| formula | symmetry | case | theory | cell volume per atom [A^3/atom] | lab value |
|---|---|---|---|---|---|
| Cu1 O2 Sn1 | Imma | - | PET-OMat-S (machine-learned potential) | 18.5 | - |
| Hg1 Se1 Sn2 Te2 | P-3m1 | -1.5% biaxial strain in the (0001) plane | PET-MAD-S 1.6 (machine-learned potential) | 29.0 | - |
| Nb1 Si4 Ti1 V2 | Pmm2 | - | DFT (r2SCAN) | 14.2 | - |
| indium(III) nitride | - | +1.6% biaxial strain in the (0001) plane | GFN1-xTB (tight binding) | 17.8 | unstrained InN (P63mc): volume = 15.39 Å³/atom (diffraction) |
| Cr3MoO12 | Cmmm | - | PET-OMat-S (machine-learned potential) | 13.1 | - |
| Al1 B1 N2 | P3m1 | - | DFT-PBEsol | 8.2 | - |
| Co1 Ni2 Si6 | P-3m1 | - | DFT (r2SCAN) | 12.7 | - |
| B11 ZrAg | P4/nmm | - | DFT-PBEsol | 19.3 | volume = 19.85 Å³/atom (diffraction) |
| Ag1 As3 Cu4 S4 | Pm | +1.5% biaxial strain in the (001) plane | PET-MAD-S 1.6 (machine-learned potential) | 19.7 | - |
| CdSiO3 | Pmn21 | at 2 GPa | DFT-PBE | 12.7 | CdSiO3 (P21/c) at ambient pressure: volume = 12.62 Å³/atom (293 K, diffraction) |
| Al1 As1 B1 N1 | R3m | -1.5% biaxial strain in the (10-10) plane | DFT-PBEsol | 12.1 | - |
| O9 Pb3 Sn2 Zr1 | Pmm2 | -0.5% biaxial strain in the (001) plane | PET-OMAD-S (machine-learned potential) | 13.9 | - |
| Cd2 Hg1 Te3 | P3m1 | - | DFT-PBEsol | 34.4 | - |
| N8 Si1 Ti5 | F-43m | +1% biaxial strain in the (001) plane | GFN1-xTB (tight binding) | 9.3 | - |
| Ta4NbC5 | R-3m | -2% uniaxial strain along [0001] | SevenNet-0 (machine-learned potential) | 11.2 | - |
| InGa3TeSe3 | P3m1 | +1% biaxial strain in the (0001) plane | PET-OMat-S+D3(BJ) (machine-learned potential) | 27.3 | - |